[hybrid DFT (HSE06)] K2SnO3 (potassium metastannate) [Pnma]: calculated least direct gap = 3.95 eV, calculated band gap with spin-orbit coupling = 3.96 eV, density = 3.84 g/cm³, energy above competing phases = -21 meV/atom [expt.: density 3.83 g/cm³ (X-ray density, X-ray diffraction)]
[hybrid DFT (HSE06)] Ag2CdSiO4 [I-4]: calculated least direct gap = 2.22 eV
[hybrid DFT (HSE06)] spinel HgAl2Se4: calculated least direct gap = 1.39 eV, calculated band gap with spin-orbit coupling = 1.26 eV
[hybrid DFT (HSE06)] CsTbMgTe3 [Cmcm] (remark: 4f levels left out): calculated least direct gap = 2.51 eV, calculated band gap with spin-orbit coupling = 2.16 eV
[hybrid DFT (HSE06)] KTlGeTe5 [I4/mcm]: calculated least direct gap = 0.17 eV, calculated band gap with spin-orbit coupling = 0.00 eV
[hybrid DFT (HSE06)] BaNd2NiO5 [Immm] (remark: 4f levels left out): calculated least direct gap = 3.66 eV
[hybrid DFT (HSE06)] ZnBeGe2N4 [I-4]: calculated least direct gap = 3.86 eV
[hybrid DFT (HSE06)] Bi4GeTe6S [P-3m1]: calculated least direct gap = 0.76 eV
[hybrid DFT (HSE06)] CaPtO3 [Cmcm]: calculated least direct gap = 3.27 eV, density = 8.29 g/cm³, energy above competing phases = 12 meV/atom
[hybrid DFT (HSE06)] Hg3SeS2 [Cc]: calculated least direct gap = 0.17 eV
[hybrid DFT (HSE06)] kesterite Ag2ZnGeS4 [I-4]: calculated least direct gap = 2.19 eV [expt.: Ag2ZnGeS4 (tetragonal, I-42m): band gap 2.5 eV]
[hybrid DFT (HSE06)] HfSeS [P3m1]: calculated least direct gap = 2.41 eV, calculated band gap with spin-orbit coupling = 1.15 eV
[hybrid DFT (HSE06)] monoclinic Sr2CaWO6: calculated least direct gap = 4.72 eV [expt.: band gap 3.51 eV (double perovskite, powder, optical gap quoted from earlier work)]
[hybrid DFT (HSE06)] SnGe4Te4Se [R3m]: calculated least direct gap = 0.75 eV, calculated band gap with spin-orbit coupling = 0.67 eV
[hybrid DFT (HSE06)] Dy2Sn2O7 (dysprosium stannate) [Fd-3m] (remark: 4f levels left out): calculated least direct gap = 4.54 eV
[hybrid DFT (HSE06)] ScSeS [P-1]: calculated least direct gap = 1.84 eV, calculated band gap with spin-orbit coupling = 1.76 eV
[hybrid DFT (HSE06)] YCuTe2 [P2/m]: calculated least direct gap = 1.21 eV, calculated band gap with spin-orbit coupling = 0.52 eV [expt.: YCuTe2 (low-temperature trigonal, P-3m1): band gap 0.6 eV (ceramic)]
[hybrid DFT (HSE06)] Sr3CaSn4O12 [Pm]: calculated least direct gap = 3.81 eV, calculated band gap with spin-orbit coupling = 3.74 eV, density = 6.20 g/cm³, energy above competing phases = 8 meV/atom
[hybrid DFT (HSE06)] Ba3SrTa2O9 [P6_3/mmc]: calculated least direct gap = 5.55 eV, density = 6.69 g/cm³, energy above competing phases = 18 meV/atom
[r²SCANh] LaZn3As3 [Pnma]: calculated least direct gap = 0.81 eV, calculated band gap with spin-orbit coupling = 0.60 eV, density = 6.22 g/cm³, energy above competing phases = -31 meV/atom
[DFT (r2SCAN)] MgCuAs [P4/nmm]: calculated least direct gap = 0.12 eV
[hybrid DFT (HSE06)] K2Pt(CN)6 (potassium hexacyanoplatinate) [P-31m]: calculated least direct gap = 7.32 eV, calculated band gap with spin-orbit coupling = 7.22 eV
[hybrid DFT (HSE06)] Ag4Bi2O5 [Pnna]: calculated least direct gap = 2.91 eV, calculated band gap with spin-orbit coupling = 2.73 eV
[r²SCANh] calcite-type iron(III) borate [R-3c]: calculated least direct gap = 3.13 eV, density = 4.28 g/cm³, energy above competing phases = -10 meV/atom [expt.: density 4.28 g/cm³ (trigonal, 298 K, X-ray density)]